formula	space group	system	theory	remark	result	measured
TaS2	-	ultrathin sheet, bilayer, one layer rotated by 180°, S directly above S	LDA	-	workfunction 5.34 eV	-
tetragonal BaSrZr2O6	P4/mmm, no. 123	-	PBEsol	-	volume per atom 14.4 A^3/atom	-
tetragonal Sc2TaNbRu2Fe2	P4mm, no. 99	SL with (m, n) = (1, 1)	PBE	-	magnetic moment per atom 0.03 μ_B/atom	-
orthorhombic Ti2W2CN	Imm2, no. 44	-	revTPSS	-	electronic DOS in a window of about ±0.4 eV centered on the Fermi energy 0.684 states/eV per atom	-
trigonal LiTi2O3	P-3m1, no. 164	-	PBE	-	volume per atom 9.5 A^3/atom	-
PtSSe	-	ultrathin sheet, bilayer, one layer rotated by 180°, S directly above Pt	RPBE	-	calculated minimum direct band gap 1.187 eV	-
hexagonal MnFeNi2Ge2	P-6m2, no. 187	SL with (m, n) = (2, 2)	PBE	-	volume per atom 12.5 A^3/atom	-
tetragonal Cu6PdRhN2	P4/mmm, no. 123	SL with (m, n) = (2, 2)	PBE	-	mass density 8.816 g cm⁻³; average nearest-neighbor distance ⟨d_NN⟩ 2.097 Å; unit cell dimension a 3.875 Å; unit-cell parameter c 15.52 Å; avg. distance from Pd to its 12 NNs 2.747 Å; avg. distance from Rh to its 12 NNs 2.736 Å	-
orthorhombic HfSnGeSiO8	Cmmm, no. 65	SL with (m, n) = (2, 2)	MACE-MPA-0 (machine-learned potential)	-	polycrystalline shear modulus in the Voigt-Reuss-Hill approximation 115.2 GPa; Young's modulus (Voigt–Reuss–Hill average) 292.1 GPa; Hill-averaged Poisson ratio 0.268; speed of sound (longitudinal, polycrystalline) 7.291 km s⁻¹; polycrystalline shear wave velocity 4.107 km s⁻¹; θ_D from elastic constants 618.2 K	-
cubic GaP	-	-	revPBE	-	volume per atom 21.7 A^3/atom	volume 20.24 Å³/atom (diffraction)
GeScSbSe4	-	ultrathin sheet, bilayer, one layer rotated by 180°, Se directly above Se	HSEsol	doubtful: the gap is so narrow that the bands may be crossed or inverted	calculated E_g 0.10 eV	-
Th2SiGeTe2	P4/nmm	2 + 2 superlattice	PBEsol	-	volume per atom 26.0 A^3/atom	-